Compound; Space group; System; expt.; Theory; Remark; Result
LiLa2CuO2S2; P-4m2; -0.8% biaxial strain in the (100) plane; -; HISS; -; calculated smallest direct gap 3.777 eV
ordered Mg₀.₂Cd₀.₄Zn₀.₄Te; I-4m2; -; -; mBJ; -; electron effective mass 0.17 m_e
CdMg6S7; R3m; -; -; r2SCAN; -; formation energy -1.54 eV/atom
ordered Ta₂W₀.₅Mo₀.₅Ag; Amm2; -; -; HSE06; doubtful: it includes the strain energy of another functional's geometry; formation energy 0.20 eV/atom
HgPb₂I₃Cl; Cm; -; -; PBEsol; -; volume 44.4 Å³/atom
Cu₄Si; I4/m; uniaxial strain ∥ [001]: +1.5%; -; PBEsol; -; volume 11.5 Å³/atom
LuCuO₂; R-3m; (10-10)-plane biaxial strain: +1%; -; HSE06; -; "lattice constant a 3.434 Å; lattice constant c 17.30 Å; density 7.559 g/cm³; mean distance to the nearest neighbour 1.938 Å; shortest distance from Cu to its first shell of neighbours 1.837 Å; longest distance from Cu to its first shell of neighbours 1.837 Å"
MoWRh4Cu2; Cmmm; -; -; r2SCAN+SOC; -; calculated band gap 0.00 eV
MgGeN₂; R-3m; (10-10)-plane biaxial strain: -2%; MgGeN2 (Pna21): band gap 4.28 eV (film, optical transmittance); r2SCANh; -; calculated smallest direct gap 4.478 eV
ordered ZnS₀.₆Te₀.₄; C2; uniaxial strain ∥ [010]: -1.5%; -; Stillinger-Weber (force field); -; "energy relative to the unstrained cell 1.154 meV/atom; uniaxial stress, positive in tension -1.050 GPa"
Co₄ZrTaSi₄; Cmmm; (001)-plane biaxial strain: +0.8%; -; PET-MAD-S 1.6 (machine-learned potential); -; volume 13.1 Å³/atom
C2F6S; P21/m; at 3 GPa; -; HSE06+D3(BJ); -; volume 11.9 Å³/atom